* ordered Ge0.5Si0.5C (#160): r2SCAN lattice parameter a 3.153 angstrom, lattice constant c 16.17 angstrom, mass density 4.463 g cm⁻³, average nearest-neighbour interatomic distance 1.774 angstrom
* graphite (C) (#194): rev-vdW-DF2 lattice parameter a 2.465 angstrom, lattice constant c 6.580 angstrom, mass density 2.304 g cm⁻³, average nearest-neighbour interatomic distance 1.423 angstrom, shortest C–neighbor distance in the first coordination shell 1.423 angstrom, maximum first-shell bond length around carbon 1.423 angstrom; vs expt.: a = 2.461, c = 6.708 Å (graphite), density 2.25 g/cm³ (graphite, fibre)
* cubic BaF2 (Fm-3m), -3% biaxial strain in the (111) plane: PBEsol lattice parameter a 6.102 angstrom, mass density 5.137 g cm⁻³, average nearest-neighbour interatomic distance 2.624 angstrom, shortest F–neighbor distance in the first coordination shell 2.624 angstrom, maximum first-shell bond length around fluorine 2.699 angstrom, out-of-plane strain ε⊥ for the (111) orientation 2.904 %; vs expt.: unstrained BaF2 (CaF2 type, Fm-3m): density 4.893 g/cm³; unstrained BaF2 (fluorite, Fm-3m): a = 6.196 Å (298 K)
* rock-salt TaC (#225), at a pressure of 5 GPa: PBEsol lattice parameter a 4.419 angstrom, mass density 14.85 g cm⁻³, average nearest-neighbour interatomic distance 2.210 angstrom, shortest Ta–neighbor distance in the first coordination shell 2.210 angstrom, maximum first-shell bond length around tantalum 2.210 angstrom, dilatation ΔV/V -1.404 %; vs expt.: TaC (Fm-3m) at ambient pressure: a = 4.45 Å; TaC (NaCl type, Fm-3m) at ambient pressure: density 14.5 g/cm³ (X-ray density)
* zinc-blende BeS, +1.6% uniaxial deformation along [111]: PBEsol lattice parameter a 4.868 angstrom, mass density 2.365 g cm⁻³, average nearest-neighbour interatomic distance 2.103 angstrom, shortest Be–neighbor distance in the first coordination shell 2.103 angstrom, maximum first-shell bond length around beryllium 2.122 angstrom, avg. transverse strain εT -0.263 %; vs expt.: unstrained BeS (ZnS type, F-43m): density 2.36 g/cm³; unstrained BeS (zincblende, F-43m): a = 4.85 Å (298 K)
* rutile-type RhO2: PBEsol lattice parameter a 4.466 angstrom, lattice constant c 3.079 angstrom, mass density 7.295 g cm⁻³, average nearest-neighbour interatomic distance 1.939 angstrom, shortest Rh–neighbor distance in the first coordination shell 1.939 angstrom, maximum first-shell bond length around rhodium 1.963 angstrom; vs expt.: a = 4.486, c = 3.088 Å (rutile), density 7.2 g/cm³ (tetragonal, 298 K)
* CrB-type NbB (Cmcm), -0.5% uniaxial strain along [010]: PBEsol lattice parameter a 3.281 angstrom, cell parameter along the b axis 8.647 angstrom, lattice constant c 3.155 angstrom, mass density 7.698 g cm⁻³, average nearest-neighbour interatomic distance 2.137 angstrom, shortest B–neighbor distance in the first coordination shell 1.878 angstrom; vs expt.: NbB (Cmcm): a = 3.297, b = 8.722, c = 3.165 Å (on the paper's own axes); unstrained NbB (Bf, orthorhombic, Cmcm): density 7.6 g/cm³
* ordered Si0.5Ge0.5 (#164), +3.6% uniaxial deformation along [0001]: r2SCAN lattice parameter a 3.891 angstrom, lattice constant c 6.692 angstrom, mass density 3.811 g cm⁻³, average nearest-neighbour interatomic distance 2.410 angstrom, shortest Ge–neighbor distance in the first coordination shell 2.432 angstrom, maximum first-shell bond length around germanium 2.476 angstrom
* AgCd (Pm-3m), -1.2% uniaxial strain along [111]: r2SCAN lattice parameter a 3.339 angstrom, mass density 9.829 g cm⁻³, average nearest-neighbour interatomic distance 2.861 angstrom, shortest Ag–neighbor distance in the first coordination shell 2.861 angstrom, maximum first-shell bond length around silver 2.902 angstrom, avg. transverse strain εT 0.367 %; vs expt.: unstrained AgCd (β', B2, Pm-3m): a = 3.33 Å (phase below 210 °C)
* zinc-blende GaSb (#216), at a pressure of 1 GPa: PBEsol lattice parameter a 6.071 angstrom, mass density 5.685 g cm⁻³, average nearest-neighbour interatomic distance 2.629 angstrom, shortest Sb–neighbor distance in the first coordination shell 2.629 angstrom, maximum first-shell bond length around antimony 2.629 angstrom, dilatation ΔV/V -1.831 %; vs expt.: GaSb (cubic, F-43m) at ambient pressure: density 5.61 g/cm³; GaSb (zincblende, F-43m) at ambient pressure: a = 6.096 Å (298 K)
* wurtzite BP, at a pressure of 4 GPa: PBEsol lattice parameter a 3.155 angstrom, lattice constant c 5.236 angstrom, mass density 3.073 g cm⁻³, average nearest-neighbour interatomic distance 1.938 angstrom, shortest B–neighbor distance in the first coordination shell 1.938 angstrom, maximum first-shell bond length around boron 1.958 angstrom; vs expt.: BP (cubic, F-43m) at ambient pressure: density 2.97 g/cm³
* L12 Ni3Ge (Pm-3m), at 12 GPa: PBEsol lattice parameter a 3.468 angstrom, mass density 9.901 g cm⁻³, average nearest-neighbour interatomic distance 2.452 angstrom, shortest Ni–neighbor distance in the first coordination shell 2.452 angstrom, maximum first-shell bond length around nickel 2.452 angstrom, dilatation ΔV/V -4.759 %; vs expt.: Ni3Ge (ordered Cu3Au type, Pm-3m) at ambient pressure: a = 3.57 Å
* CuAu-ordered Ga0.5Al0.5N (#115): PBEsol lattice parameter a 3.142 angstrom, lattice constant c 4.423 angstrom, mass density 4.744 g cm⁻³, average nearest-neighbour interatomic distance 1.908 angstrom
* AlCuTi2 (#123): PBEsol lattice parameter a 2.798 angstrom, lattice constant c 7.520 angstrom, mass density 5.253 g cm⁻³, average nearest-neighbour interatomic distance 2.696 angstrom
* AuCs (#221): PBEsol lattice parameter a 4.151 angstrom, mass density 7.660 g cm⁻³, average nearest-neighbour interatomic distance 3.595 angstrom, shortest Au–neighbor distance in the first coordination shell 3.595 angstrom, maximum first-shell bond length around gold 3.595 angstrom; vs expt.: a = 4.258 Å (293 K, diffraction), density 7.065 g/cm³ (CsCl type)
* tetragonal PbTiO3 (P4mm): PBEsol lattice parameter a 3.875 angstrom, mass density 7.997 g cm⁻³, average nearest-neighbour interatomic distance 1.999 angstrom, shortest Pb–neighbor distance in the first coordination shell 2.509 angstrom, maximum first-shell bond length around lead 2.782 angstrom; vs expt.: a = 3.9, c = 4.14 Å (tetragonal perovskite (E2_1)), density 7.9 g/cm³ (single crystal)
* Al2BP3 (P3m1), -0.8% biaxial strain in the (0001) plane: PBEsol lattice parameter a 3.606 angstrom, lattice constant c 9.168 angstrom, mass density 2.537 g cm⁻³, average nearest-neighbour interatomic distance 2.160 angstrom, shortest B–neighbor distance in the first coordination shell 1.966 angstrom, maximum first-shell bond length around boron 2.166 angstrom
* rock-salt NaI, at a pressure of 0.5 GPa: PBEsol lattice parameter a 6.336 angstrom, mass density 3.915 g cm⁻³, average nearest-neighbour interatomic distance 3.168 angstrom, shortest Na–neighbor distance in the first coordination shell 3.168 angstrom, maximum first-shell bond length around sodium 3.168 angstrom, dilatation ΔV/V -2.644 %; vs expt.: NaI (Fm-3m) at ambient pressure: density 3.67 g/cm³ (nominal density); NaI (rock salt, Fm-3m) at ambient pressure: a = 6.475 Å
* YGa2 (P6/mmm), +1.2% biaxial strain in the (0001) plane: PBEsol lattice parameter a 4.210 angstrom, lattice constant c 3.998 angstrom, mass density 6.179 g cm⁻³, average nearest-neighbour interatomic distance 2.669 angstrom, shortest Y–neighbor distance in the first coordination shell 3.147 angstrom, maximum first-shell bond length around yttrium 3.147 angstrom; vs expt.: unstrained YGa2 (P6/mmm): a = 4.197, c = 4.094 Å (polycrystal, powder X-ray diffraction)
* Cu3Pt (#221), biaxial ε∥ = +0.75%, (111) plane: PBEsol lattice parameter a 3.678 angstrom, mass density 12.88 g cm⁻³, average nearest-neighbour interatomic distance 2.588 angstrom, shortest Cu–neighbor distance in the first coordination shell 2.588 angstrom, maximum first-shell bond length around copper 2.613 angstrom, out-of-plane strain ε⊥ for the (111) orientation -0.661 %; vs expt.: unstrained Cu3Pt (cP4, Pm-3m): a = 3.68 Å
* ZB GaAs, biaxial ε∥ = +1.5%, (111) plane: PBEsol lattice parameter a 5.733 angstrom, mass density 5.101 g cm⁻³, average nearest-neighbour interatomic distance 2.466 angstrom, shortest Ga–neighbor distance in the first coordination shell 2.466 angstrom, maximum first-shell bond length around gallium 2.488 angstrom, out-of-plane strain ε⊥ for the (111) orientation -0.741 %; vs expt.: GaAs (F-43m): a = 5.65 Å (unstrained); unstrained GaAs (cubic, F-43m): density 5.32 g/cm³ (298 K)
* GaBPSb (#156), at a pressure of 1.5 GPa: PBEsol lattice parameter a 3.721 angstrom, lattice constant c 6.237 angstrom, mass density 5.178 g cm⁻³, average nearest-neighbour interatomic distance 2.138 angstrom, shortest P–neighbor distance in the first coordination shell 1.974 angstrom, maximum first-shell bond length around phosphorus 1.974 angstrom
* ordered Mg0.5Zn0.5O (#123), biaxial ε∥ = +1.6%, (110) plane: PBEsol lattice parameter a 3.007 angstrom, lattice constant c 4.306 angstrom, mass density 5.192 g cm⁻³, average nearest-neighbour interatomic distance 2.095 angstrom, shortest Mg–neighbor distance in the first coordination shell 2.095 angstrom, maximum first-shell bond length around magnesium 2.157 angstrom
* B2NAs (P-4m2), +1.5% uniaxial strain along [110]: r2SCAN lattice parameter a 3.009 angstrom, lattice constant c 4.269 angstrom, mass density 4.750 g cm⁻³, average nearest-neighbour interatomic distance 1.790 angstrom, shortest As–neighbor distance in the first coordination shell 1.980 angstrom, maximum first-shell bond length around arsenic 1.980 angstrom